First-principles data

* trigonal Sm2O3 [P-3m1, No. 164]: DFT (r2SCAN) bulk elastic modulus 144 GPa [measured: Sm2O3 (C2/m): bulk modulus = 125 GPa (polycrystal, fit of published Young's and shear moduli to zero porosity and 0 degC)]
* tetragonal SrAu2Si2 [P4/nmm, No. 129]: DFT (r2SCAN) electric field gradient V_zz at Sr 1.82 ×10²¹ V/m², Sr quadrupolar asymmetry parameter η_Q 0.00, abs(C_Q) for Sr 13.4 MHz, highest NQR transition frequency for Sr 2.24 MHz
* rhombohedral Ca3MoO6 [R-3, No. 148]: DFT (r2SCAN) electric field gradient V_zz at Ca -1.89 ×10²¹ V/m², Ca quadrupolar asymmetry parameter η_Q 0.22, abs(C_Q) for Ca 1.87 MHz, highest NQR transition frequency for Ca 0.398 MHz
* VNi6Ga [P4/mmm]: DFT (r2SCAN) E_f -0.28 eV/atom